Simulation summary

When Ti2ZrO6 [Immm] is calculated with SevenNet-0 (machine-learned potential), the formation energy from the elements is -2.99 eV atom⁻¹.
When AuO2Sc [P6_3/mmc, No. 194] (+1.5% (0001) biaxial strain) is calculated with GGA-PBEsol, the lattice constant a is 3.261 Å, the lattice parameter c is 12.02 Å, the D_calc is 8.220 g/cm^3, the d_max from O to its first coordination shell is 2.119 Å and the out-of-plane strain normal to (0001) is -0.915 %.
When N2TaW [P-6m2, No. 187] (-1.5% (10-10) biaxial strain) is calculated with GGA-PBEsol, the D(E) averaged from about 0.2 eV below to about 0.2 eV above E_F is 0.401 states/eV per atom, the average Fermi velocity is 5.713 10⁵ m/s, the energy difference ΔE with respect to the unstrained lattice is 12.28 meV per atom and the mean in-plane normal stress in the tension-positive convention is -12.66 GPa.
We ran optB86b-vdW on C2Nb2TaW [P3m1, No. 156] (P3m1 atomic arrangement with 30% mixed pairs) and found that its theoretical energy gap is 0.00 eV.
We ran GGA-PBE on a two-dimensional (2D) nanosheet of AuCl (under an in-plane biaxial strain of +1%) (remark: doubtful) and found that its CBM effective mass is 2.59 mₑ.
We ran PET-OMat-S (machine-learned potential) on C6Si5Sn [P3m1, No. 156] and found that its lowest optical-branch frequency at the BZ center (negative for an imaginary mode) is 96.97 cm-1.
When Br3Cs2I3Sn2 [Cmmm, No. 65] (-1.5% uniaxial strain parallel to [100]) is calculated with GGA-PBEsol, the lattice constant a is 11.78 Å, the unit cell dimension b is 12.37 Å, the lattice parameter c is 5.748 Å, the D_calc is 4.456 g/cm^3, the mean nearest-neighbour distance is 3.125 Å and the shortest bond length from Cs to its first coordination sphere is 3.834 Å.
When wurtzite AlN [P63mc] (+1.5% biaxial strain in the (0001) plane, other dimensions held) is calculated with GGA-PBE, the mean nearest-neighbour distance is 1.924 Å, the shortest bond length from Al to its first coordination sphere is 1.924 Å and the d_max from Al to its first coordination shell is 1.926 Å.
We ran GGA-PBE on CGaY3 [Pm-3m, No. 221] and found that its average volume per atom is 23.0 A^3/atom.
We ran GGA-PBEsol on AuSe2Y [P3m1, No. 156] and found that its theoretical energy gap is 0.00 eV.
We ran PET-OMat-S (machine-learned potential) on Ga5InN6 [Cm, No. 8] (-2% (001) biaxial strain) and found that its average volume per atom is 12.1 A^3/atom.
We ran PBE+D3(BJ) on CuAlCl4 [Cmmm] and found that its average volume per atom is 20.5 A^3/atom. As measured, CuAlCl4 (Pna21) has a volume of 25.06 Å³/atom (293 K, diffraction).
When LuVIn [Fmm2] is calculated with revPBE, the magnetic moment per atom is 0.00 μB/atom.
When Fe2OSe [Cmmm] (+2% biaxial strain in the (001) plane) is calculated with PET-OMat-S (machine-learned potential), the energy difference ΔE with respect to the unstrained lattice is 9.241 meV per atom and the mean in-plane normal stress in the tension-positive convention is 4.618 GPa.
We ran MACE-MPA-0 (machine-learned potential) on Fe3Ni3Si2 [Pmmm, No. 47] (+1% (100) biaxial strain) and found that its energy difference ΔE with respect to the unstrained lattice is 0.757 meV per atom and its mean in-plane normal stress in the tension-positive convention is 1.062 GPa.
We ran LDA on AsIn2Sb [P-4m2, No. 115] (fixed In2PSb cell) and found that its polycrystalline shear modulus in the Voigt-Reuss-Hill approximation is 24.36 GPa, its E_Hill is 65.08 GPa, its single-crystal elastic constant C11 is 104.6 GPa, its single-crystal elastic constant C12 is 38.35 GPa, its single-crystal elastic constant C13 is 55.22 GPa and its single-crystal elastic constant C33 is 87.53 GPa.